Calculated properties

Within HSE06, Cs2MgZn2Te4 (Ibam, orthorhombic) is found to have a theoretical smallest direct gap of 3.03 eV and a theoretical band gap in the presence of spin-orbit coupling of 2.74 eV.
LiMg2Al2PTe4 (P21, monoclinic) was studied in HSEsol, where its theoretical smallest direct gap equals 3.21 eV, its ρ_calc equals 3.82 g/cc and its E_compound − E_competing phases equals 45 meV/atom.
When As2Te3 (C2/m) is measured, the band gap is 1.0 eV (298 K). beta-As2Te3 (R-3m) was studied in HSE06, where its theoretical smallest direct gap equals 0.56 eV.
La8PdTa6WO32 (P1, triclinic) was studied in r2SCANh, where its theoretical smallest direct gap equals 1.98 eV, its theoretical band gap in the presence of spin-orbit coupling equals 1.96 eV, its ρ_calc equals 7.67 g/cc and its E_compound − E_competing phases equals 24 meV/atom.
MgPdO3 (R-3, rhombohedral) was studied in HSE06, where its theoretical smallest direct gap equals 3.48 eV.
Within HSE06, Cs2Ba3Mo3Re2O20 (I-4, tetragonal) is found to have a theoretical smallest direct gap of 4.76 eV.
When GeSe (orthorhombic layered, Pnma) is measured, the smallest direct gap is 1.21 eV (300 K, photoreflectance). germanium selenide (GeSe) (Cmcm, orthorhombic) was studied in HSE06, where its theoretical smallest direct gap equals 1.13 eV.
Within r2SCAN, PbMg3Ti4O12 (R-3, rhombohedral) is found to have a theoretical smallest direct gap of 3.32 eV.
Sr3Sb2O6 (R-3) was studied in HSE06, where its theoretical smallest direct gap equals 4.19 eV and its theoretical band gap in the presence of spin-orbit coupling equals 4.03 eV.
tetragonal scheelite bismuth vanadate was studied in HSE06, where its theoretical smallest direct gap equals 3.37 eV.
Within HSE06, ordered Ga0.5Al0.5Sb (P-4m2, tetragonal) is found to have a theoretical smallest direct gap of 1.40 eV and a theoretical band gap in the presence of spin-orbit coupling of 1.18 eV.
nickel aluminate (NiAl2O4) (Pnma, orthorhombic) was studied in r2SCAN+U, where its theoretical smallest direct gap equals 4.43 eV.
TaSbO5 (P21/c, monoclinic) was studied in HSE06, where its theoretical smallest direct gap equals 2.62 eV and its theoretical band gap in the presence of spin-orbit coupling equals 2.63 eV.
Hf3Zr3Ta2O6N2S8 (P1) was studied in HSE06, where its theoretical smallest direct gap equals 3.43 eV.
Within HSE06, SrAs2O6 (P-31m, trigonal) is found to have a theoretical smallest direct gap of 6.00 eV, a ρ_calc of 4.96 g/cc and an E_compound − E_competing phases of -80 meV/atom.
Within HSE06, CaHgSe2 (Pnnm, orthorhombic) is found to have a theoretical smallest direct gap of 2.85 eV and a theoretical band gap in the presence of spin-orbit coupling of 2.71 eV.
Within HSE06+D3, Mg2Zn2As2Te (R-3m, rhombohedral) is found to have a theoretical smallest direct gap of 1.88 eV, a theoretical band gap in the presence of spin-orbit coupling of 0.72 eV, a ρ_calc of 5.44 g/cc and an E_compound − E_competing phases of 5 meV/atom.
Within HSE06, IrAsS (Pca21, orthorhombic) is found to have a theoretical smallest direct gap of 3.02 eV.
Within HSE06, PbSbF7 (P21) is found to have a theoretical smallest direct gap of 5.07 eV.
Within HSE06, Sc2Ni2SnTe (I-42d, tetragonal) is found to have a theoretical smallest direct gap of 0.39 eV.
Within r2SCAN+rVV10, LiAl5Sb4Te2 (C2) is found to have a theoretical smallest direct gap of 1.66 eV.
Ga12O17 (C2/m, monoclinic) was studied in HSE06, where its theoretical smallest direct gap equals 3.85 eV.
In the lab, Fe2O3 (R-3c) shows a smallest direct gap of 2.58 eV (corundum, photoelectrochemical spectral response) and a density of 5240 kg/m³ (trigonal, 293 K). Within HSE06, α-Fe2O3 (R-3c) is found to have a theoretical smallest direct gap of 3.44 eV, a ρ_calc of 5.28 g/cc and an E_compound − E_competing phases of -114 meV/atom.
Sc2TeS2 (Fddd, orthorhombic) was studied in HSE06, where its theoretical smallest direct gap equals 0.69 eV and its theoretical band gap in the presence of spin-orbit coupling equals 0.63 eV.
KAgSc2V4O14 (Pc) was studied in HSE06, where its theoretical smallest direct gap equals 4.48 eV, its ρ_calc equals 3.04 g/cc and its E_compound − E_competing phases equals 6 meV/atom.
Within HSE06, Li2SrBi3TcO13 (P-3) is found to have a theoretical smallest direct gap of 3.00 eV and a theoretical band gap in the presence of spin-orbit coupling of 2.90 eV.
Within HSE06, La2CoO4 (I4/mmm, tetragonal) is found to have a theoretical smallest direct gap of 3.53 eV, a ρ_calc of 6.56 g/cc and an E_compound − E_competing phases of 43 meV/atom.
Within HSE06, NaLiCr2O7 (Cmcm, orthorhombic) is found to have a theoretical smallest direct gap of 3.86 eV.
When Ba2ZrTiO6 (alloy, Pm-3m) is measured, the band gap is 3.3 eV (diffuse reflectance). Ba2ZrTiO6 (Fm-3m, cubic) was studied in HSE06, where its theoretical smallest direct gap equals 3.90 eV, its theoretical band gap in the presence of spin-orbit coupling equals 3.88 eV, its ρ_calc equals 6.23 g/cc and its E_compound − E_competing phases equals 1 meV/atom.
Sr5Ca3Nb8Si4O28 (P1, triclinic) was studied in HSE06, where its theoretical smallest direct gap equals 2.12 eV.
Cd2HfSiO6 (P21/c, monoclinic) was studied in HSE06, where its theoretical smallest direct gap equals 3.90 eV.
In the lab, Nb2O5 (orthorhombic, Pbam) shows a band gap of 3.5 eV. Within HSE06, Nb2O5 (Pmmn) is found to have a theoretical smallest direct gap of 4.50 eV.